Simulation summary

Task: estimate the r2SCANh result for potassium disilicate (K2Si2O5) [Cc].
Answer: calculated E_g 5.96 eV

Task: estimate the LAK result for strontium hexaferrite (SrFe12O19).
Answer: a-axis length 5.919 Å and lattice parameter c 23.203 Å
In the lab, it shows a = 5.87, c = 23.1 Å (magnetoplumbite).

Q: What does rev-vdW-DF2 give for B2 CuY?
A: The cell volume per atom is 20.6 A^3/atom.

Task: estimate the r2SCAN0 result for sodium peroxide (Na2O2) [P-62m].
Answer: calculated E_g 5.21 eV

Q: What does vdW-DF2 give for AlB2-type CrB2 [P6/mmm]?
A: The cell volume per atom is 8.0 A^3/atom.
When CrB2 (P6/mmm) is measured, the volume is 7.82 Å³/atom (diffraction).

Task: estimate the B3LYP result for thenardite-type cadmium orthosilicate.
Answer: bulk elastic modulus 114 GPa
In the lab, it shows a bulk modulus of 119.5 GPa (by diffraction, on a single crystal).

Q: What does r²SCAN give for B2 zirconium cobalt [Pm-3m]?
A: The total magnetic moment per atom is 0.48 μ_B/atom.

Task: estimate the rVV10 result for post-perovskite PtCaO3.
Answer: a-axis length 3.198 Å, unit cell dimension b 9.982 Å and lattice parameter c 7.449 Å
In experiments on it, a = 3.126, b = 9.92, c = 7.351 Å (diffraction, on the paper's own axes).

Task: estimate the r²SCAN result for perovskite YTiO3 [Pnma].
Answer: G (polycrystalline average) 83.5 GPa, E_iso 219 GPa, isotropic transverse contraction ratio 0.312, single-crystal elastic constant C11 320 GPa, single-crystal elastic constant C12 152 GPa and single-crystal elastic constant C13 163 GPa

Task: estimate the r²SCAN result for Au3Ho [Pmmn].
Answer: a-axis length 4.994 Å, unit cell dimension b 6.124 Å and lattice parameter c 5.097 Å
In the lab, it shows a = 4.966, b = 6.06, c = 5.086 Å (diffraction, on the paper's own axes).

Q: What does r²SCAN give for Ni31Si12 [P321]?
A: The energy of cohesion is 5.12 eV per atom.

Task: estimate the vdW-DF2 result for Ta2Tl4S11 [P-1].
Answer: formation energy from the elements -0.69 eV per atom

Task: estimate the LDA result for Cs2Sb [Pnma].
Answer: formation energy from the elements -0.52 eV per atom

Q: What does rVV10 give for ytterbium (Yb) [Fm-3m]?
A: The cell volume per atom is 33.3 A^3/atom.
As measured, Yb (P63/mmc) has a volume of 41.63 Å³/atom (diffraction).

Q: What does vdW-DF2 give for ordered In0.5Al0.5P [I-42d]?
A: The formation energy from the elements is -0.56 eV per atom.

Q: What does GGA-PBEsol give for CoP3 [Im-3]?
A: The single-crystal elastic constant C33 is 345 GPa, the single-crystal elastic constant C44 is 117 GPa and the single-crystal elastic constant C66 is 117 GPa.

Q: What does optB88-vdW give for iron(II) bromide (FeBr2) [P-3m1]?
A: The formation energy from the elements is -0.46 eV per atom.
In experiments on it, the formation enthalpy is -249.8 kJ/mol (298 K).

Q: What does PBE0 give for molybdenum borocarbide (Mo2BC) [Cmcm]?
A: The G (polycrystalline average) is 216 GPa, the E_iso is 540 GPa, the isotropic transverse contraction ratio is 0.249, the single-crystal elastic constant C11 is 607 GPa, the single-crystal elastic constant C12 is 228 GPa and the single-crystal elastic constant C13 is 231 GPa.
When it is measured, the Young's modulus is 460 GPa (orthorhombic).

Task: estimate the r²SCAN result for indium antimonide (InSb).
Answer: cell volume per atom 35.3 A^3/atom
Experimentally, it has a volume of 33.98 Å³/atom (diffraction).

Q: What does OFR2 give for Nb4AlC3 [P63/mmc]?
A: The cell volume per atom is 12.9 A^3/atom.

Task: estimate the PBE+D3 result for MoBi2O6 [P2_1/c] (remark: D3 may have made this false; of the electrons alone, at long wavelengths).
Answer: index of refraction 2.38 and optical birefringence 0.0409

Q: What does HSEsol give for Cu3Ba2O4Cl2 [I4/mmm]?
A: The cell volume per atom is 18.7 A^3/atom.
In the lab, Cu3Ba2O4Cl2 (I4/mmm) shows a volume of 19.10 Å³/atom (diffraction).

Task: estimate the PBE0 result for cubic CsPbCl3 [Pm-3m].
Answer: bulk elastic modulus 23 GPa
Experiment gives it a bulk modulus of 20.5 GPa (cubic perovskite, 323 K, adiabatic, from single-crystal constants, pulse ultrasonic elastic constants).

Task: estimate the PBEsol, harmonic, on the crystal relaxed again in that result for TiS3 [P21/m] (remark: without LO-TO splitting).
Answer: highest optical phonon frequency at Γ 537 cm-1
In the lab, it shows a highest zone-centre phonon of 556 cm⁻¹ (monoclinic, 300 K, Raman spectroscopy).

Task: estimate the LDA result for tetragonal iron telluride.
Answer: cell volume per atom 20.3 A^3/atom
Experimentally, FeTe (P63/mmc) has a volume of 17.67 Å³/atom (diffraction).

Task: estimate the vdW-DF3-opt2 result for ErSi [Cmcm].
Answer: formation energy from the elements -0.85 eV per atom

Q: What does r2SCAN+D4 give for α-manganese molybdate [C2/m]?
A: The formation energy from the elements is -2.17 eV per atom.
When it is measured, the formation enthalpy is -1190 kJ/mol, or -2.06 eV/atom (298 K, thermochemical tables).

Task: estimate the MS2 result for monoclinic Ni3Ta.
Answer: cell volume per atom 11.8 A^3/atom
Experiment gives Ni3Ta (Pmmn) a volume of 12.22 Å³/atom (diffraction).

Task: estimate the r²SCAN result for AgTlTe2 [I-4m2].
Answer: a-axis length 3.572 Å and lattice parameter c 18.778 Å
Experimentally, it has a = 3.92, c = 15.22 Å (298 K).

Q: What does RPA give for L21 GaHfNi2 (geometry optimized with r2SCAN)?
A: The energy of cohesion is 4.95 eV per atom.

Task: estimate the HSEsol result for rock-salt strontium oxide [Fm-3m].
Answer: single-crystal elastic constant C33 195 GPa, single-crystal elastic constant C44 57.8 GPa and single-crystal elastic constant C66 57.8 GPa
In experiments on it, the C44 is 59.3 GPa (single crystal, 240 K).

Q: What does LAK give for Ba2CuTeO6 [C2/m]?
A: The a-axis length is 10.440 Å, the unit cell dimension b is 5.766 Å, the lattice parameter c is 10.217 Å and the β angle is 107.58 °.